Simulation summary

At the MACE-MPA-0+D3(BJ) (machine-learned potential) level, CuAu-ordered GaInSb$_{2}$ shows a bulk modulus B of 49 GPa. In the lab, V (Im-3m) shows a bulk modulus of 162 GPa. At the MACE-MPA-0 (machine-learned potential) level, vanadium (V) (Im$\bar{3}$m) shows a bulk modulus B of 185 GPa. Experimentally, CdO (Fm-3m) has a bulk modulus of 150 GPa (powder, high-pressure X-ray diffraction). According to DFT (PBEsol), wurtzite cadmium(II) oxide has a bulk modulus B of 103 GPa. At the vdW-DF-C09 level, Zn2SSe (P3m1) shows a bulk modulus B of 75 GPa.